Simulation summary

## La$_2$O$_2$Te (space group I4/mmm, #139)
PBEsol results
unit cell dimension a: 4.083 Å
cell length c: 12.948 Å
measured: a = 4.113, c = 13.08 Å (diffraction)

## FeCo$_2$Si (space group Fm$\bar{3}$m, #225)
PBE results
unit cell dimension a: 5.626 Å
measured: a = 5.64 Å (bulk)

## cubic CoKF$_3$
r²SCAN+U results
unit cell dimension a: 4.064 Å
measured: a = 4.069 Å (perovskite)

## double perovskite BiNaCs$_2$Cl$_6$
SCAN results
cell volume per atom: 32 Å³ per atom
measured: volume = 31.87 Å³/atom (298 K, diffraction)

## crednerite (MnCuO$_2$)
r²SCANh results
cell volume per atom: 11 Å³ per atom
measured: volume = 11.38 Å³/atom (diffraction)

## Os$_2$RbO$_6$ (space group Fd$\bar{3}$m, #227)
vdW-DF-cx results
longitudinal acoustic velocity (v$_L$): 5.91 km s⁻¹
transverse elastic wave velocity: 3.45 km s⁻¹
T$_{Debye}$: 466 K
measured: Debye temperature = 230 K (beta-pyrochlore, powder, 1 K, calorimetric, specific heat)

## alpha-GaF$_3$, with r2SCAN cell and atomic positions
AFQMC results
cohesive energy E$_{coh}$: 4.26 eV per atom
measured: cohesive energy = 4.35 eV per atom (heats of formation)

## thenardite (Na$_2$SO$_4$) (space group Fddd, #70)
revPBE+D3 results
computed minimum direct band gap: 5.41 eV

## Rh$_3$Sc (space group Pm$\bar{3}$m, #221)
BEEF-vdW results
enthalpy of formation: -0.6 eV per atom
measured: formation enthalpy = -206.8 kJ/mol (powder, direct synthesis calorimetry)

## YAB (YAl$_3$B$_4$O$_{12}$) (space group R32, #155)
MS2 results
cell volume per atom: 9 Å³ per atom
measured: volume = 9.02 Å³/atom (diffraction)

## UO (space group Fm-3m)
revPBE results
remark: in its own antiferromagnetic order
magnetic moment: 0.0 μB/atom

## Ce2O3 (space group P-3m1)
r²SCAN+rVV10 results
cell volume per atom: 16 Å³ per atom
measured: Ce2O3 (P321): volume = 15.80 Å³/atom (diffraction)

## rock salt LiBr (space group Fm$\bar{3}$m, #225), with r2SCAN cell and atomic positions
r²SCAN with independent particles and HSE06's gap results
electronic dielectric constant: 3.31
measured: electronic permittivity = 3.2 (table mostly at 300 K)

## gupeiite (Fe$_3$Si)
B3LYP results
magnetic moment: 0.0 μB/atom
measured: saturation moment per atom = 1.2 μB (saturation magnetization)

## ZrRb$_2$F$_6$ (space group P$\bar{3}$m1, #164)
PBEsol results
remark: the highest polar mode's
TO phonon wavenumber at the Brillouin zone centre: 492 1/cm

## MgO (space group Fm-3m)
RPBE results
longitudinal acoustic velocity (v$_L$): 9.19 km s⁻¹
transverse elastic wave velocity: 5.69 km s⁻¹
T$_{Debye}$: 863 K
measured: longitudinal speed of sound = 9.692 km/s (periclase, 298 K, isotropic average from single crystal, ultrasonic interferometry), transverse speed of sound = 6.049 km/s (rock salt, 300 K, Hill average from single-crystal constants, ultrasonic pulse), Debye temperature = 946 K (calorimetric, low-temperature limit)